Simulation summary

MACE-MPA-0 (machine-learned potential) run on trigonal Cs2NaVI6 (space group P-3m1, #164) finished: energy of formation = -1.23 eV/atom
PET-OMat-S (machine-learned potential) run on hexagonal NaGeBi (space group P63mc, #186) finished: lowest optical phonon at the zone centre (negative if imaginary) = 21.21 cm⁻¹
DFT-HSE06 run on monoclinic BeAs2 (space group C2/c, #15) finished: mean electron mass = 0.38 m_e
DFT-HSE06 run on GeS2 (space group I-42d) finished: calculated band gap = 3.78 eV; vs measured: GeS2 (phase not stated): band gap 3.4 eV
MACE-MPA-0 (machine-learned potential) run on tetragonal NbWPt6 (space group P4/mmm, #123) finished: elastic constant C44 = 94.46 GPa, Poisson's ratio (Hill average) = 0.352, longitudinal speed of sound in a polycrystal = 4.419 km/s, transverse speed of sound in a polycrystal = 2.111 km/s, elastic Debye temperature = 281.0 K
DFT-PBEsol run on tetragonal CoCu3Pt4 (space group P4/mmm, #123), on the lattice of CoCu3Al4 finished: density of states within about 0.2 eV of the Fermi level = 0.888 states/eV per atom, spin polarisation near the Fermi level = -36.83 %, largest spin moment on one atom = 1.962 μB
MACE-MPA-0 (machine-learned potential) run on ReRuFeAl (space group F-43m) finished: bulk modulus = 235 GPa
DFT-r2SCAN run on C14 TaCr2 finished: energy of formation = 0.07 eV/atom; vs measured: TaCr2 (Fd-3m): formation enthalpy -26.99 kJ/mol (298 K, heat capacity combined with earlier thermochemical measurements)
DFT (LDA) run on Sr2HgGe (space group Pm-3m) (remark: doubtful) finished: energy relative to the Fm-3m order = 43.26 meV/atom
DFT-r2SCAN run on tetragonal BaPdGa6 (space group P4/mmm, #123), +1% biaxial strain in the (001) plane finished: volume = 20.5 Å³/atom
DFT-PBEsol run on Ga6AlPSb6 (space group Imm2), -1% biaxial strain in the (001) plane finished: calculated smallest direct gap = 0.251 eV
DFT-HSE06 run on tetragonal Au3Al (space group I4/mmm, #139) finished: calculated band gap = 0.00 eV
r2SCAN+SOC run on cubic ThRhAs (space group F-43m, #216) finished: volume = 22.8 Å³/atom
BEEF-vdW run on rhombohedral Fe4CoPb2 (space group R-3m, #166) finished: net moment = 1.50 μB/atom
DFT-r2SCAN run on tetragonal VCrPt2 (space group P4/mmm, #123) (remark: doubtful: the run may have ended in a false, metastable or unconverged electronic or spin state) finished: density of states within about 0.4 eV of the Fermi level = 0.978 states/eV per atom, spin polarisation near the Fermi level = 31.11 %, largest spin moment on one atom = 3.098 μB
HSE06+D3 run on SnGeS2Se2 (space group Cm), +2% biaxial strain in the (100) plane, other dimensions held finished: mean distance to the nearest neighbour = 2.514 Å, shortest distance from Ge to its first shell of neighbours = 2.452 Å, longest distance from Ge to its first shell of neighbours = 2.567 Å